PBE gives a 2D sheet of Mn₂P₂S₃Te₃ (Cm) (1L) an electronic density of states near the Fermi level (within about 0.2 eV) of 0.311 states/eV per atom, a near-E_F spin polarization of 38.48 % and a largest single-site spin moment (m_max) of 4.411 Bohr magnetons.
PBEsol gives orthorhombic tridymite (SiO2) (C2221) a lattice parameter along the a axis of 5.000 angstrom, a cell parameter along the b axis of 8.875 angstrom and a c-axis lattice parameter of 8.314 angstrom. Experiment gives it a = 5.034, b = 8.755, c = 8.212 Å (diffraction, on the paper's own axes).
rev-vdW-DF2 gives a 2D sheet of orthorhombic GeSe (2-layer) an average nearest-neighbour interatomic distance of 2.554 angstrom, a thickness between the outermost atoms of 8.124 angstrom and an average spacing between adjacent layers of 5.545 angstrom.
PBE predicts that the (10-10) surface of wurtzite CuCl (P63mc) (13.3 Å film) has a calculated E_g^dir of 1.131 eV. In the lab, bulk CuCl (F-43m) shows a band gap of 3.4 eV (0 K).
rigid-ion Morse (force field) predicts that the Li₂MnO₂(0001) surface (P-3m1) (5.2-Å-thick slab) has a surface energy γ of 0.69 J m⁻².
AM05 gives the (110) surface of ZnO (F-43m) (9.7 Å film) an ionization potential (IP) of 5.94 eV. Experiment gives ZnO (P63mc) an ionisation energy of 7.82 eV (photothreshold).
PET-OMat-S (machine-learned potential) predicts that the ZrTaIr₂Si₂(1 0 0) surface (Pmn2₁) (3.9-Å-thick slab) has a surface energy γ of 2.24 J m⁻².
PBE predicts that the (11-20) surface of CoAg (P-6m2) (5.4 Å film) has a magnetic moment per atom of 0.87 μB per atom.
PBE predicts that the Rb₂Cs₂Se₃S₃(0 1 0) surface (Cm) (8.0-Å-thick slab) has an average nearest-neighbour interatomic distance of 2.710 angstrom, a slab thickness between the outermost nuclei of 7.490 angstrom and a smallest interatomic separation of 2.082 angstrom.
HSEsol gives a 2D sheet of In₆Te₅S (remark: doubtful) an electron affinity of 3.77 eV.
r2SCAN+D3(BJ) gives the LiAlSi(0 0 1) surface (P4/nmm) (19.9-Å-thick slab) a workfunction of 3.08 eV.
PBE gives AlFeCoNi (I4/mmm) (remark: doubtful: it includes the strain energy of another functional's geometry) an enthalpy of formation of -0.31 eV/atom.
MACE-MPA-0 (machine-learned potential) gives the (010) surface of ScNbSiGe (Pmc21) (15.5 Å film) a surface energy γ of 1.80 J m⁻².
PET-MAD-S 1.6 (machine-learned potential) predicts that a neutral Nb vacancy in NbSnS₄ (P3m1) (24-atom supercell, elemental reference states) (remark: doubtful: it includes the strain energy of another functional's geometry) has an E_form of 5.07 eV.
HSE06 predicts that the t-Te(0001) surface (6.0-Å-thick slab) has a calculated E_g^dir of 1.243 eV. As measured, bulk Te (P3121) has a band gap of 0.35 eV (300 K).
PBE predicts that the ordered Zr₀.₅Ti₀.₅O₂(1 0 0) surface (I-4m2) (7.8-Å-thick slab) has an ionization potential (IP) of 6.80 eV.
r2SCAN predicts that an As atom occupying a Te lattice site (site 5 of 5) in In₃GaGeTe₅ (C2) (1/15 substitution) has a lattice parameter along the a axis of 7.450 angstrom, a cell parameter along the b axis of 21.47 angstrom, a c-axis lattice parameter of 4.295 angstrom, a ⟨d_NN⟩ (dopant site, 6-fold coordination) of 2.785 angstrom and a ΔV_atom/V_atom of -1.694 %.
PBE predicts that a F atom occupying an O lattice site (site 2 of 2) in SbNiO₃ (R3) (1/24 substitution) has an energy of substitution of -0.44 eV.
LDA gives the (010) surface of Zr2Ti2VN5 (Imm2) (6.5 Å film) an electronic density of states near the Fermi level (within about 0.2 eV) of 0.520 states/eV per atom and a largest single-site spin moment (m_max) of 0.000 Bohr magnetons.
PBE predicts that hcp Cu (P6₃/mmc) has a lattice parameter along the a axis of 2.577 angstrom, a c-axis lattice parameter of 4.205 angstrom, a density of 8.723 g/cm3, an average nearest-neighbour interatomic distance of 2.576 angstrom and a smallest interatomic separation of 2.576 angstrom. When Cu (cubic, Fm-3m) is measured, the density is 8.93 g/cm³ (298 K).
PBEsol gives collapsed tetragonal CaFe2As2 (I4/mmm) a lattice parameter along the a axis of 3.936 angstrom, a c-axis lattice parameter of 10.20 angstrom, a density of 6.341 g/cm3, an average nearest-neighbour interatomic distance of 2.448 angstrom and a smallest interatomic separation of 2.282 angstrom. Measurements on CaFe2As2 (I4/mmm) find a = 3.912, c = 11.667 Å (tetragonal ThCr2Si2-type, single crystal, quoted from earlier experiment).
PBEsol gives Ni3Si (P4/mmm) (under +2% of biaxial strain in the (001) plane) a lattice parameter along the a axis of 3.530 angstrom and a c-axis lattice parameter of 3.388 angstrom.
MACE-MPA-0 (machine-learned potential) predicts that the CoGe₂(10-10) surface (P-3m1) (5.3-Å-thick slab) has a surface energy γ of 0.36 J m⁻².
PBEsol gives Tl2ZnGeSe4 (I-42m) an enthalpy of formation of -0.41 eV/atom.